- ordered W0.5Mo0.5Se0.75S0.25Te, 2D sheet: HSE06@PBE calculated min. direct gap 1.743 eV
- Pb2CGe (P-4m2, no. 115): LDA density of states within about 0.2 eV of the Fermi energy 0.305 states/eV per atom
- Ba2Ag2PBi (P-6m2, no. 187): PBEsol elastic modulus C44 25.80 GPa
- CaF2-type cobalt disilicide: GFN1-xTB (tight binding) mean atomic volume 14 Å³/atom [lab value: volume 12.87 Å³/atom (diffraction)]
- Fe6Co6PtNi (P4mm, no. 99), under biaxial strain of -0.5% in the (100) plane: EAM (force field) E_strained − E_unstrained 0.225 meV atom⁻¹, mean biaxial stress (tension positive) -0.626 GPa
- ordered Cd0.25Mg0.75O (P3m1, no. 156): PBE a 3.365 Å, c-axis lattice parameter 10.87 Å, density ρ 3.885 g/cm³, average nearest-neighbor distance 2.011 Å, shortest Mg–X distance (X in the first shell) 1.983 Å, largest Mg–ligand distance in the first coordination shell 2.027 Å
- ordered AgTa0.5Nb0.5O3 (R-3, no. 148): r2SCAN formation energy -2.2 eV per atom
- ordered Sn1.5Ge1.5N4 (P-6, no. 174), under uniaxial strain of +2% in the [1-100] direction: PBEsol (remark: doubtful) hole effective mass (harmonic mean over directions) 1.700 m_e
- NbW2S6, 2D sheet: PBE electron work function 5.8 eV
- CuAu-ordered In0.5Ga0.5Sb (P-4m2, no. 115), under biaxial strain of -0.5% in the (001) plane: LDA a 4.389 Å, c-axis lattice parameter 6.270 Å, density ρ 5.886 g/cm³, average nearest-neighbor distance 2.668 Å, shortest Ga–X distance (X in the first shell) 2.638 Å, largest Ga–ligand distance in the first coordination shell 2.638 Å
- tungsten ditelluride, 2D sheet, uniaxial strain of +0.8% in the sheet plane, transverse to the shortest primitive vector: PW91 ionization energy 4.8 eV
- PtSiCSn (P3m1, no. 156): rev-vdW-DF2 density ρ 8.942 g/cm³, average nearest-neighbor distance 2.148 Å, a 3.292 Å, c-axis lattice parameter 14.01 Å, average distance from the Pt site to its first coordination shell 2.896 Å